PBEsol predicts that CdSnCl6 in R-3 has a G_Hill of 14.34 GPa, an isotropic Young's modulus in the Voigt–Reuss–Hill (VRH) scheme of 36.06 GPa, an elastic stiffness coefficient c11 of 38.38 GPa, an elastic stiffness coefficient c12 of 10.84 GPa and an elastic stiffness coefficient c13 of 19.50 GPa.
PBEsol gives VRh in Cmmm (under uniaxial strain of -0.8% in the [001] direction) a V/N of 13.1 Å3/atom. When unstrained VRh (P4/mmm) is measured, the volume is 13.58 Å³/atom (diffraction).
r2SCAN+D3(BJ) gives BFCl2 in Cmcm a minimum optical phonon frequency ω_min at the Γ point (imaginary modes negative) of 28.03 cm^-1.
r²SCAN gives ordered Y2Se2.5S0.5 in P-1 (remark: doubtful) a hole conductivity effective mass (directional harmonic mean) of 0.487 m_e.
r2SCAN+D3(BJ)-ATM gives MgHfZn4 in P6/mmm a computed E_gap of 0.00 eV.
MACE-MPA-0+D3(BJ) (machine-learned potential) predicts that ThSe2Cl2 in C2/m (ε_biax = -1.5% in the (001) plane) has a V/N of 28.2 Å3/atom.
PBEsol gives V2RhSi2 in P4/mbm an intrinsic resistivity at 300 K of 67.6 μΩ-cm.
HSE06 gives Hf2WAl3 in R-3m a DOS within ~0.2 eV of E_F of 0.439 states/eV per atom, a G_Hill of 105.3 GPa, an isotropic Young's modulus in the Voigt–Reuss–Hill (VRH) scheme of 257.2 GPa, an elastic stiffness coefficient c11 of 277.6 GPa, an elastic stiffness coefficient c12 of 83.11 GPa and an elastic stiffness coefficient c13 of 93.87 GPa.
HISS predicts that MoPdSe4 in P21/c (remark: doubtful: the cell and its end members may not have kept one structure) has an excess enthalpy over a mechanical mixture of Pbca PdSe2 and Pbca MoSe2 of 103.2 meV/atom.
LAK gives B3N2As in P3m1 (at 6 GPa) a V/N of 8.3 Å3/atom.
r²SCAN predicts that Cd2HgZnS4 in Pmm2 has a ΔH_f of -0.71 eV atom⁻¹.
PET-MAD-S 1.6 (machine-learned potential) gives La2C2P4ClF in Pm a G_Hill of 15.28 GPa, an isotropic Young's modulus in the Voigt–Reuss–Hill (VRH) scheme of 41.04 GPa, a Poisson's ratio ν_H in the Hill approximation of 0.343, a polycrystalline longitudinal sound velocity of 4.222 km s⁻¹, a transverse acoustic velocity v_T in polycrystalline form of 2.064 km s⁻¹ and a Debye characteristic temperature from elastic data of 245.5 K.